DFT results

crystal & space group & case & method & result & measured \\
\hline
Cs$_{3}$Bi$_{2}$I$_{6}$Cl$_{3}$ & P$\bar{3}$m1, No. 164 & - & rev-vdW-DF2 & enthalpy of formation -1.20 eV per atom & - \\
L12 FePt$_{3}$ & - & - & HSE06 & spin magnetic moment μ$_{S}$ on the iron atom 3.86 Bohr magnetons; spin magnetic moment μ$_{S}$ on the platinum atom 0.57 Bohr magnetons & ordered moment = 3.3 μB (for Fe, in the phase with alternating ferromagnetic (110) sheets, on a bulk sample) \\
chalcopyrite ZnSnP2 & I-42d & - & HSE06+D3 & bulk modulus B 80 GPa & bulk modulus = 69.4 GPa (chalcopyrite, 298 K) \\
K2Cd(CN)4 & Fd-3m & - & HSE06 & unit cell dimension a 12.974 Å & a = 12.87 Å (H1_1 (spinel type), diffraction) \\
vacancy-ordered double perovskite Cs$_{2}$SnI$_{6}$ & - & structure relaxed with r2SCAN+rVV10 & CAM-B3LYP & computed direct band gap 3.20 eV & - \\
α-quartz GeO$_{2}$ & P3$_{1}$21, No. 152 & - & r²SCAN & unit cell dimension a 4.988 Å; c lattice constant 5.676 Å & a = 4.987, c = 5.652 Å (α-quartz type, 299 K) \\
scheelite-type NaIO$_{4}$ & - & - & PBEsol & high-frequency dielectric constant 3.31 & - \\
PbB4O7 & Pmn21 & - & PBE & unit cell dimension a 10.965 Å; b 4.502 Å; c lattice constant 4.292 Å & a = 10.86, b = 4.463, c = 4.251 Å (293 K, diffraction, on the paper's own axes) \\
Li$_{2}$MoO$_{3}$(TeO$_{3}$) & P2$_{1}$/c, No. 14 & - & BEEF-vdW & computed E$_{g}$ 3.03 eV & - \\
LaVO$_{4}$ & P2$_{1}$/c, No. 14 & - & optB88-vdW & enthalpy of formation -3.29 eV per atom & - \\
body-centered cubic V & - & - & BLYP & spin magnetic moment μ$_{S}$ on the vanadium atom 0.00 Bohr magnetons & - \\
cubic ZrC & - & - & PBE & cell volume per atom 13.1 Å3/atom & volume = 12.98 Å³/atom (298 K, diffraction) \\
beryllonite (sodium beryllium phosphate) & - & - & revPBE & unit cell dimension a 8.333 Å; b 8.010 Å; c lattice constant 16.738 Å; lattice parameter β 119.75 ° & - \\
half-Heusler MnPtSn & F-43m & - & PBE & cell volume per atom 20.0 Å3/atom & volume = 20.48 Å³/atom (diffraction) \\
LuAg$_{2}$ & I4/mmm, No. 139 & - & MS2 & unit cell dimension a 3.606 Å; c lattice constant 9.079 Å & a = 3.628, c = 9.113 Å (MoSi2 type) \\
BaMn$_{2}$P$_{2}$ & I4/mmm, No. 139 & - & RPBE & unit cell dimension a 4.021 Å; c lattice constant 13.063 Å & a = 4.038, c = 13.065 Å (ThCr2Si2-type tetragonal, 300 K, powder XRD) \\